DFT results

formula; space group; system; theory; remark; result; observed
Si5C3Ge2; Imm2; +1% uniaxial strain along [001]; PBE; -; mean atomic volume 13.7 A^3/atom; -
HfSnSO; P3m1; -; PBEsol; -; "mean density of states in a window of roughly ±0.2 eV centred on EF 0.693 states/eV per atom; average electron speed at the Fermi level 3.484 10⁵ m/s"; -
tetragonal Ba2ZrTiO6; P4/mmm; -1% uniaxial strain along [110]; MACE-MPA-0 (machine-learned potential); -; mean atomic volume 14.2 A^3/atom; -
Ba2HfMnO6; P4/mmm; -; PBE; not the ground state; "volumetric mass density 7.334 g/cc; average nearest-neighbor distance 2.162 angstrom; lattice constant a 4.122 angstrom; lattice constant c 8.051 angstrom; ⟨d⟩ from the Hf site to its 6 NNs 2.082 angstrom"; -
monoclinic MgZn2O3; C2/m; +1.6% uniaxial strain along [100], other dimensions held; PBEsol; -; electron effective mass 0.23 m_0; -
cubic Cd3P2; Pn-3m; -; MACE-MPA-0 (machine-learned potential); -; mean atomic volume 24.7 A^3/atom; volume = 22.25 Å³/atom (diffraction)
Heusler TiRu2Al; -; -; PBE; -; "mean density of states in a window of roughly ±0.2 eV centred on EF 0.911 states/eV per atom; average electron speed at the Fermi level 3.286 10⁵ m/s"; -
cubic AgZnAs; F-43m; -; SevenNet-l3i5 (machine-learned potential); -; formation energy from the elements 0.02 eV/atom; -
monoclinic Pd3Co2NiSi3; Pm; -; SevenNet-l3i5 (machine-learned potential); -; lowest Γ-point phonon frequency excluding acoustic modes (imaginary reported as negative) 69.62 1/cm; -
monoclinic Pb3Ti2SnO9; Cm; -3% uniaxial strain along [001]; PBE; -; mean atomic volume 14.3 A^3/atom; -
rhombohedral RbLuS2; R-3m; on the lattice of CsLuS2; PBE; -; hole conductivity effective mass (directional harmonic mean) 0.529 m_0; -
rhombohedral PbFe2HfO6; R32; -; WC; not the ground state; "mean density of states in a window of roughly ±0.2 eV centred on EF 0.556 states/eV per atom; DOS spin polarization near EF -45.21 %; maximum spin magnetic moment on a single atom 3.228 μB"; -
monoclinic BaSn3O4; Cm; -; vdW-DF-cx; -; calculated bandgap energy 0.77 eV; -
wurtzite-derived MgGeN2; -; -1.5% biaxial strain in the (001) plane; TPSS; -; hole conductivity effective mass (directional harmonic mean) 0.603 m_0; -
tetragonal GaIn2P3; I-4m2; -; PBEsol; -; formation energy from the elements -0.24 eV/atom; -
Pt3PdGeSi3; Pm; +2% uniaxial strain along [100], other dimensions held; LDA; -; "average nearest-neighbor distance 2.432 angstrom; shortest Pt–neighbor distance in the first coordination shell 2.407 angstrom; longest Pt–neighbour distance in the first coordination sphere 3.006 angstrom"; -
LiCr2InF8; I422; spins ferromagnetic; revPBE; doubtful: it includes the strain energy of another functional's geometry; formation energy from the elements -2.30 eV/atom; -
orthorhombic GeHfO3; Amm2; -; PBEsol0; -; calculated bandgap energy 4.25 eV; -
rhombohedral W6Cr7; R-3m; +1.5% biaxial strain in the (0001) plane; PBE; -; "strain energy per atom 9.478 meV atom⁻¹; half-trace of the in-plane stress tensor (compression negative) 7.342 GPa"; -
TiN; -; +2% uniaxial strain along [001]; PBEsol; -; "electronic density of states at the Fermi level N(EF) 0.415 states/eV per atom; average electron speed at the Fermi level 7.212 10⁵ m/s; strain energy per atom 6.767 meV atom⁻¹; uniaxial normal stress (compression negative) 11.12 GPa"; -
ScAlN2; P3m1; -; HSE03; -; calculated bandgap energy 4.12 eV; -
wurtzite BAs; -; -; GW (G0W0 from PBEsol); -; calculated Eg^dir 2.944 eV; BAs (zinc blende, F-43m): smallest direct gap = 4.12 eV (300 K, spectroscopic ellipsometry)
tetragonal MgCdGe2P4; I-4; +1.2% biaxial strain in the (001) plane; PET-OMat-S (machine-learned potential); -; "strain energy per atom 1.798 meV atom⁻¹; half-trace of the in-plane stress tensor (compression negative) 1.036 GPa"; -
tetragonal SrTi2HfO6; P4/mmm; -; PBEsol; -; "c33 386.9 GPa; c44 36.41 GPa"; -